DFT results

Na2ZrF6 (space group P-62m) by DFT-r2SCAN -> static dielectric constant 9.6
Ba2LuPO6 (space group Fm-3m) by DFT-r2SCAN -> static dielectric constant 20.2
monoclinic ordered SrZr₀.₅Ti₀.₅O₃ (space group C2/m, monoclinic) by r2SCAN+D3(BJ)-ATM -> static dielectric constant 67.8
rhombohedral Ba₂LaNbO₆ (space group R3̄, rhombohedral), +0.8% biaxial strain in the (0001) plane by DFT-r2SCAN -> static dielectric constant 56.9 [measured: unstrained Ba2LaNbO6 (C2/m): static permittivity = 45 (Hakki-Coleman resonator)]
orthorhombic Y₂SSe₂ (space group Immm, orthorhombic) by DFT-PBEsol -> static dielectric constant 17.0
InAlWO6 (space group P-31c), +1% biaxial strain in the (0001) plane by DFT-PBEsol -> static dielectric constant 24.1
orthorhombic BiInO₃ (space group Pna2₁, orthorhombic), -1.2% biaxial strain in the (001) plane by DFT-PBEsol -> static dielectric constant 31.9 [measured: BiInO3 (Pnma): static permittivity = 45 (film, impedance analyser)]
cubic YGaF₆ (space group Fm3̄m, cubic), +1% biaxial strain in the (001) plane by DFT-r2SCAN -> static dielectric constant 5.8
Te3SeO8 (space group C2) by DFT-PBEsol -> static dielectric constant 40.7
orthorhombic Ca₂PN₃ (space group Cmc2₁, orthorhombic) by DFT-PBEsol -> static dielectric constant 11.6
tetragonal GaAl₂BN₄ (space group I4̄2m, tetragonal), -2% biaxial strain in the (001) plane by DFT-PBEsol -> static dielectric constant 9.3
orthorhombic ordered Ta₀.₅Nb₀.₅AsO₅ (space group Amm2, orthorhombic) by DFT-PBEsol -> static dielectric constant 14.2
BaCa3S4 (space group Cmmm), +3% shear strain between [001] and [100] by DFT-r2SCAN -> static dielectric constant 13.2
triclinic ordered LiCaBr₁.₅Cl₁.₅ (space group P1, triclinic) by DFT-PBEsol -> static dielectric constant 8.7
rhombohedral BaCa₂SeO₆ (space group R3̄, rhombohedral) by DFT-PBEsol -> static dielectric constant 13.8
trigonal ordered Cd₀.₅Zn₀.₅S₀.₂₅Se₀.₇₅ (space group P3m1, trigonal) by DFT (LDA) (remark: doubtful) -> static dielectric constant 10.2
tetragonal Ba₂In₂O₅ (space group I4̄2m, tetragonal) by r2SCAN+D4 -> static dielectric constant 15.8
monoclinic Rb₂H₂SSe (space group Pm, monoclinic) by DFT-r2SCAN -> static dielectric constant 5.8
cubic RhAsSe (space group P2₁3, cubic), at 5 GPa by r2SCAN+D3(BJ) -> static dielectric constant 21.6
LaInF6 (space group Fm-3m), +2% biaxial strain in the (001) plane, other dimensions held by DFT-r2SCAN -> static dielectric constant 6.1
Be3MgSeTe3 (space group R3m) by DFT-PBEsol -> static dielectric constant 9.1
orthorhombic BeCd₃Se₂Te₂ (space group Cmm2, orthorhombic) by DFT-PBEsol (remark: doubtful) -> static dielectric constant 11.3
monoclinic BaHBrCl (space group Pm, monoclinic) by DFT-r2SCAN -> static dielectric constant 8.2
monoclinic Li₂AlIrO₄ (space group P2/m, monoclinic), -1% biaxial strain in the (100) plane by DFT-PBEsol -> static dielectric constant 16.6